Calculated properties

* FeAl3 (P42/mnm): HLE17 theoretical direct gap Eg,dir 0.859 eV
* inverse perovskite Ba₃GeO(100) slab (Pnma, orthorhombic), 7.5 Å thick film: HSE06 theoretical direct gap Eg,dir 0.321 eV; vs measured: Ba3GeO (Pnma): optical gap = 0.58 eV (at an unstated temperature, by diffuse reflectance, on a polycrystal)
* triclinic AsNbO₄ (P1̄, triclinic), nanosheet, 2-layer: HSE06+D3 theoretical direct gap Eg,dir 4.308 eV
* hexagonal LaBr3 (P63/m), (0001) surface, 11.1 Å film: sX-LDA theoretical direct gap Eg,dir 4.185 eV; vs measured: bulk LaBr3 (P63/m): band gap = 5.9 eV